Calculated properties

Sr₂ZnN₂ in I4/mmm, tetragonal was studied in PBE, where its mean electron mass equals 0.34 m_e. BAlP₂ in P4̄m2, tetragonal was studied in PBEsol, where its density equals 2.636 g/cm³, its mean distance to the nearest neighbour equals 2.111 Å, its lattice constant a equals 3.470 Å, its lattice constant c equals 5.217 Å and its mean distance from the B site to its 4 nearest neighbours equals 2.043 Å. ZnSiN2 in R-3m (-3% uniaxial strain along [1-100]) was studied in PBEsol on HSE06 bands with spin–orbit coupling, where its electron mobility at 300 K (mean over directions) equals 127.2 cm²/(V s), its electron mobility at 300 K (along the stress) equals 112.6 cm²/(V s) and its electron mobility at 300 K (across the stress, on average) equals 134.5 cm²/(V s). Within HSE06, Cu₂O (cuprous oxide) in Pn3̄m, cubic is found to have a theoretical smallest direct gap of 1.763 eV. When it is measured, the band gap is 2.17 eV (0 K). Within PBEsol, ceria (CeO₂) in Fm3̄m, cubic (under 4 GPa) is found to have a theoretical band gap of 2.02 eV. Experiment gives CeO2 (Fm-3m) at ambient pressure a band gap of 3.2 eV (approximate value). HgZnTe2 in P3m1 was studied in PET-OMAD-S (machine-learned potential), where its energy of formation equals -0.25 eV/atom. Within LDA, hcp Hf in P63/mmc (at 1.5 GPa) is found to have a volume of 20.6 Å³/atom. As measured, Hf (P63/mmc) at ambient pressure has a volume of 22.38 Å³/atom (diffraction). Within PET-OMAD-S (machine-learned potential), β-LiAl in Fd-3m is found to have a volume of 15.8 Å³/atom.